{"compound": "ordered In0.5Al0.25Ga0.25Se0.5Te0.5", "space_group": "Pm, No. 6", "system": "2D sheet, 1 layer", "method": "PBE+D3(BJ)", "remark": "doubtful", "ionization potential (IP) [eV]": 5.66}
{"compound": "MoAlB MAB phase", "space_group": "Cmcm", "system": "W substituting for Mo, 10% W", "method": "r2SCAN", "lattice constant a [Å]": 3.202, "unit cell dimension b [Å]": 13.97, "lattice parameter c [Å]": 3.098, "average nearest-neighbor distance at the 6-coordinate dopant site [Å]": 2.350, "volume change per atom [%]": -0.033}
{"compound": "Nb1 S1 Se1", "space_group": "P-3m1, No. 164", "method": "PBE+D3(BJ)", "volume [Å^3/atom]": 19.9}
{"compound": "Ba1 Ge1 Mn1", "space_group": "P4/nmm, No. 129", "method": "SevenNet-l3i5 (machine-learned potential)", "remark": "doubtful: it relaxed to a cell whose proportions differ from the given one's by over 8%", "E_form [eV atom⁻¹]": -0.36}
{"compound": "In2GaSb3", "space_group": "P3m1", "system": "(11-20) surface, 4.5 Å film", "method": "AM05", "remark": "doubtful: it includes the strain energy of another functional's geometry", "surface energy γ [J/m^2]": 0.34}
{"compound": "iron sesquioxide (0001) surface", "space_group": "R-3c, No. 167", "system": "8.8 Å film", "method": "PBEsol", "magnetization M [Bohr magnetons per atom]": 0.80}
{"compound": "SbTaO4", "space_group": "Pc", "measured": "SbTaO4 (Pnna): volume 13.37 Å³/atom (diffraction)", "method": "MACE-MPA-0 (machine-learned potential)", "volume [Å^3/atom]": 14.0}
{"compound": "MgZn3O4", "space_group": "R3m", "system": "(11-20) surface, 6.5 Å film", "method": "PBEsol", "mean nearest-neighbour distance [Å]": 1.902, "slab thickness between the outermost nuclei [Å]": 4.887, "shortest interatomic distance [Å]": 1.847}